First-principles data

Compound	Symmetry	System	Theory	Remark	Result	expt.
AgCuAl₆	Pmmm	substitutional Pd on the Cu site, 1 in 4	vdW-DF	doubtful: it includes the strain energy of another functional's geometry	substitution energy -1.2 eV	-
SnGe2Si3N8	Pm	-	r²SCAN+rVV10	-	calculated max. energy gap near EF 3.023 eV; calculated occupied-unoccupied gap 3.023 eV	-
Al₂B₃N₅	Cm	neutral Al vacancy (site 2 of 2), 30-atom cell, from the pure elements	r²SCAN+rVV10	doubtful: it includes the strain energy of another functional's geometry	E_f 7.4 eV	-
barium calcium tungstate	I4/m	substitutional La on the Ba site, 1 in 6	PW91	doubtful: it includes the strain energy of another functional's geometry	substitution energy 0.3 eV	-
InGa₅Se₄S₂	Cm	isolated sheet, 2 layers	DFT-LDA	-	electron effective mass m* 0.15 m_e	-
ordered W₀.₅Mo₀.₅N	P6₃/mmc	neutral W vacancy, 32-atom cell	r²SCAN	-	D(E) averaged from about 0.4 eV below to about 0.4 eV above EF 0.312 states/eV per atom	-
ordered NbAs₀.₅P₀.₅	Pmm2	(100)-oriented surface, 11.8 Å film	HSE	-	calculated band gap 0.0 eV	-
KSbS₂	C2/c	(001)-oriented surface, 5.8 Å film	DFT-LDA	-	E_surf 0.3 J m-2	-
Cu	Fm-3m	(110) surface, 7.6 Å film	GGA-PBEsol	-	calculated band gap 0.0 eV	bulk Cu (Fm-3m): band gap = 0 eV (a metal, no gap)
copper dialuminide	Cmmm	-	PET-OMAD-S (machine-learned potential)	-	E_f -0.1 eV/atom	CuAl2 (I4/mcm): formation enthalpy = -9.75 kcal/mol (298 K)
WSSe	Cm	isolated sheet, 1 layer	r²SCAN+rVV10	-	calculated band gap 1.9 eV	WSSe (P3m1): optical gap = 1.84 eV (film, 1 layer, photoluminescence band centre)
L21 ScCu₂In	-	substitutional Pb on the In site, 1 in 8	r²SCAN	-	D(E) averaged from about 0.4 eV below to about 0.4 eV above EF 0.305 states/eV per atom	-
BaSrTe₄O₁₂	Amm2	-	r²SCAN	doubtful: the cell and its end members may not have kept one structure	mixing enthalpy with respect to Cmcm BaTe₂O₆ and Cmcm SrTe₂O₆ 1.672 meV per atom	-
titanium monosulfide	-	(112̄0)-oriented slab, about 8 Å thick, with O for the outermost S	BLYP	-	vacuum work function 2.4 eV	-
Hf₂SnSiO₈	I4̄m2	-	GGA-PBE	-	one-third of the trace of the high-frequency dielectric tensor 4.308; polarization-averaged long-wavelength refractive index 2.076; optical birefringence (extraordinary minus ordinary) 0.132	-
Ca6As2Cl3Br3	P-4m2	-	GGA-PBEsol	-	calculated max. energy gap near EF 1.562 eV; calculated occupied-unoccupied gap 1.562 eV	-